GGA-PBE predicts that YScGa₄N₆ (space group No. 8) (+2.4% biaxial (001) strain at constant perpendicular cell length) has a ⟨d_NN⟩ of 2.035 angstrom, a minimum first-shell coordination distance d_min of Y of 2.282 angstrom and a maximum first-shell bond length around yttrium of 2.394 angstrom.
GGA-PBEsol predicts that NiAsTe (space group No. 71) has an average volume per atom of 18.1 Å^3/atom.
GFN1-xTB (tight binding) predicts that zinc-blende boron phosphide (space group No. 216) (uniaxially strained by -1.5% along [111]) has an energy relative to the unstrained structure of 3.076 meV/atom and an axial stress under uniaxial loading (tensile positive) of -5.539 GPa.
GGA-PBEsol predicts that ZrOTe (space group No. 119) has a formation enthalpy of -1.16 eV per atom.
r²SCAN predicts that CuIn5O8 (space group F-43m) (+1% uniaxial strain along [001]) has a ρ of 6.763 g/cm^3, a ⟨d_NN⟩ of 2.128 angstrom, a minimum first-shell coordination distance d_min of Cu of 2.104 angstrom, a maximum first-shell bond length around copper of 2.104 angstrom and a strain averaged over the two transverse directions of -0.385 %.
rev-vdW-DF2 gives Hf₃S₂Se₃Te (space group No. 156) (+1.2% (0001) biaxial strain) an energy relative to the unstrained structure of 2.526 meV/atom and a mean in-plane stress (negative in compression) of 1.493 GPa.
LDA gives trigonal magnesium antimonide an average volume per atom of 24.9 Å^3/atom. In experiments on it, the volume is 26.18 Å³/atom (diffraction).
PET-OMat-S (machine-learned potential) gives CoPdSi2 (space group P21) a G_VRH of 52.76 GPa, an E_Hill of 144.4 GPa, a VRH Poisson's ratio of 0.368, a longitudinal acoustic velocity (polycrystalline average) of 5.883 km/s, a S-wave velocity of the polycrystalline material of 2.687 km/s and a Debye characteristic temperature from elastic data of 387.6 K.
GGA-PBEsol gives VMoCo2Si2 (space group P-4m2) (at 3 GPa) (remark: doubtful) an electronic DOS in a window of about ±0.2 eV centered on the Fermi energy of 0.948 states/eV per atom.
rev-vdW-DF2 predicts that Zr₂Si₃C₄Ge (space group No. 156) has a ρ of 4.673 g/cm^3, a ⟨d_NN⟩ of 2.038 angstrom, an a of 3.171 angstrom, a lattice constant c of 15.81 angstrom and a first-shell ⟨d⟩ at the Zr site of 2.122 angstrom.
LDA predicts that VCuBr2F (space group P2/m) (at 2.5 GPa) has a magnetization M of 0.60 Bohr magnetons per atom.
GGA-PBEsol predicts that YSc2In3N6 (space group C2/m) (remark: doubtful) has an electron effective mass m* of 0.62 m₀.
HSE06@PBE gives AlBN₂ (space group No. 156) (+1.5% (0001) biaxial strain) a calculated lowest direct bandgap of 5.703 eV.
GGA-PBEsol predicts that PdPtGe₂ (space group No. 31) (lattice parameters set to PdNiGe₂ values) has a ⟨d_NN⟩ of 2.440 angstrom and an average distance from the Pt site to its 10 nearest neighbors of 2.643 angstrom.
r²SCAN predicts that ordered MoSe₀.₂₅Te₁.₇₅ (space group No. 156) (+1% (0001) biaxial strain) has a calculated band gap E_g of 0.36 eV.
GGA-PBEsol predicts that GeSi₂N₄ (space group No. 6) (under 15 GPa pressure) has a calculated band gap E_g of 4.03 eV.